First-principles data

Calculations on VO2 (vanadium dioxide) (Pmc2_1, #26) with revTPSS (remark: not the ground state) yield a cell volume per atom of 10.8 A^3/atom. When VO2 (P21/c) is measured, the volume is 9.84 Å³/atom (diffraction). Calculations on O6Si2Sn (C2, #5) (under 16 GPa pressure) with SevenNet-0 (machine-learned potential) yield a cell volume per atom of 10.1 A^3/atom.